Simulation summary

| crystal | symmetry | expt. | functional | result |
|---|---|---|---|---|
| Ir4YBa | F-43m, cubic | - | DFT-r2SCAN | E_form -0.4 eV atom⁻¹ |
| IrOF4 | I4/m, tetragonal | - | r2SCAN+D4 | magnetic moment 0.0 μB/atom |
| Hg2Ti2O9P2 | I4/m, tetragonal | - | DFT-HSE06 | computed band-gap energy 2.1 eV |
| Cu2NaS2 | R-3m, rhombohedral | - | r2SCAN+rVV10 | volume per atom 17 Å^3/atom |
| Bi3HgCa5 | P6_3/mcm, hexagonal | - | r2SCAN+rVV10 | volume per atom 30 Å^3/atom |
| BiRbCl2F2 | P2_1/m, monoclinic | - | r2SCAN+rVV10 | volume per atom 25 Å^3/atom |
| tetragonal scheelite VBiO4 | - | VBiO4 (Pbcn): volume = 13.51 Å³/atom (diffraction) | r2SCAN+D4 | volume per atom 13 Å^3/atom |
| CdHSCl | Pmn21 | - | time-dependent LDA | main peak position of the TDDFT energy-loss function 18.8 eV |
| CrB-type SrSi | Cmcm | - | DFT-PBEsol | resistivity anisotropy ρ_max/ρ_min 3.56; ρph(300 K) along the most conductive axis 22.47 μΩ·cm; electrical resistivity of a square nanowire 8 nm wide at 300 K 37.6 μΩ·cm; τ_Drude(300 K) 19.4 fs; plasma frequency (PBEsol) 2.56 eV; phonon-limited electrical resistivity at 77 K from the Ziman formula 5.11 μΩ·cm |
| Li2MgSiTe4 | I-42m | - | the Wannier-Mott model (on r2SCAN's masses and permittivity) | Wannier-Mott exciton radius 10.8 Å; Wannier-Mott exciton binding energy 0.118 eV |
| SnSe2 | Pmc21 | - | HSE06+D3 | magnetic moment 0.0 μB/atom |
| Ga3Ni4Nb | Im-3m, cubic | - | DFT-r2SCAN | E_form -0.3 eV atom⁻¹ |